DFT results

- WPdNi2Ge2 (P4mm): HSE06 hybrid DFT V/N 13 Å³ per atom
- ErNiAs (F-43m): r2SCAN meta-GGA lowest zone-center optical phonon frequency (negative if imaginary) 173.4 1/cm
- CsLiZnS2 (I-4m2): GGA-PBEsol Hill-averaged shear modulus G_H 22.86 GPa, VRH Young's modulus 55.96 GPa, C11 77.11 GPa, C12 12.10 GPa, C13 19.41 GPa
- K4NiO4 (C2/m), AFM stacking of FM (110) layers: HSE06 hybrid DFT net spin moment 0.0 μ_B/atom
- ZnTe (P6_422), ε_biax = -2% in the (10-10) plane: HSE06 hybrid DFT calculated smallest valence-to-conduction band gap at the same k-point 1.251 eV, reciprocal of the direction-averaged inverse hole effective mass 0.208 m0, elastic strain energy 7.594 meV atom⁻¹, mean in-plane stress (negative in compression) -2.171 GPa [measured: unstrained ZnTe (F-43m): band gap 2.39 eV (2 K); unstrained ZnTe (phase not stated): hole mass 0.6 m_e (directional geometric average mass)]
- VHf2Se6 (P-31m): r2SCAN meta-GGA (remark: doubtful: it includes the strain energy of another functional's geometry) ΔE_f -1.3 eV per atom
- Sb2S2Te (I4/mmm): r2SCAN-L ΔE_f 0.0 eV per atom
- AuAg2SnBi (P3m1): WC density of states within about 0.2 eV of the Fermi energy 0.460 states/eV per atom
- Mo2Ir3Au3 (Pmmn): r2SCAN meta-GGA calculated energy gap 0.0 eV
- Al2Mo5 (C2/m): GGA-PBEsol V/N 15 Å³ per atom
- InAl3N2As2 (Cmm2): r2SCAN meta-GGA (remark: doubtful: it relaxed to a cell whose proportions differ from the given one's by over 8%) V/N 17 Å³ per atom
- CrPt5 (P4/mmm): WC ΔE_f -0.1 eV per atom
- VSn2S4Se2 (P-3m1): rev-vdW-DF2 V/N 22 Å³ per atom
- CaPdPtGe2 (I-4m2): HSE06 hybrid DFT V/N 19 Å³ per atom
- C6H5IN2 (P-1): rVV10 lowest zone-center optical phonon frequency (negative if imaginary) 30.01 1/cm
- Nb3PdO8 (Cm): r2SCAN+rVV10 density of states within about 0.4 eV of the Fermi energy 0.227 states/eV per atom
- Ca6In2O (Fm-3m), ε_biax = +1% in the (110) plane: HSE06 hybrid DFT V/N 28 Å³ per atom
- Mn2Cl2BrI (R3m), [0001] axis strained by +1%, remaining dimensions unchanged: r2SCAN+rVV10 mean nearest-neighbour distance 2.641 Å, shortest bond length from I to its first coordination sphere 2.853 Å, largest I–ligand distance in the first coordination shell 2.853 Å
- MnGeF4 (R-3m): LDA+U calculated energy gap 3.7 eV
- NbZnCd2In3 (C2/m): SOGGA density of states within about 0.2 eV of the Fermi energy 0.269 states/eV per atom
- TaNbAs2 (Imm2), ε_biax = -2.4% in the (001) plane: GGA-PBEsol elastic strain energy 20.69 meV atom⁻¹, mean in-plane stress (negative in compression) -8.072 GPa
- KCu3S2 (R-3m): MACE-MPA-0 (machine-learned potential) V/N 19 Å³ per atom [measured: KCu3S2 (C2/m): volume 18.23 Å³/atom (diffraction)]
- Al2SeS (Cm): DFT-LDA (remark: doubtful: it includes the strain energy of another functional's geometry) ΔE_f -0.8 eV per atom
- Ta2Nb5 (I4/mmm): WC density of states within about 0.2 eV of the Fermi energy 1.476 states/eV per atom